Calculated properties

[DFT-HSE06] Cs2NaScH6 (Fm-3m): calculated largest energy gap near the Fermi level = 4.223 eV, calculated energy gap between occupied and unoccupied states = 4.223 eV
[PET-OMat-S (machine-learned potential)] intermetallic FePd6Zn5 (No. 12), neutral Pd on the Zn site (next to 2 Fe, 8 Pd and 2 Zn), 24-atom cell, from the pure elements: E_form = 0.50 eV
[DFT-r2SCAN] magnesium metagermanate ilmenite, P incorporated on the Mg sublattice, 1 in 8: calculated largest energy gap near the Fermi level = 1.835 eV, calculated energy gap between occupied and unoccupied states = 0.699 eV; vs experiment: undoped MgGeO3 (Pbca): optical gap = 5.68 eV (polycrystal, 295 K, diffuse reflectance)
[DFT (LDA)] MgSc2Ni (P4/mmm), (110) surface, 6.8 Å film: electronic DOS in a window of about ±0.2 eV centered on the Fermi energy = 0.935 states/eV per atom
[DFT-HSE06] yttrium scandium aluminum nitride YSc3Al2N6 (No. 8): calculated bandgap = 1.52 eV
[DFT (LDA)] epsilon-SnAg3(1 0 0) surface, 9.6 Å film (remark: doubtful: it includes the strain energy of another functional's geometry): γ_surf = 0.92 J m-2
[PBEsol+DMFT] manganese vanadium sulfide MnV2S6 (No. 12): max. long-lived d moment (PM state) = 1.582 Bohr magnetons, maximum instantaneous local moment of a d shell = 2.343 Bohr magnetons, quasiparticle mass renormalization = 2.127
[MS1] potassium titanium niobium oxide K3TiNb2O9 (No. 164), neutral vacancy on the K sublattice (site 1 of 2), 30-atom cell: electronic DOS in a window of about ±0.4 eV centered on the Fermi energy = 0.451 states/eV per atom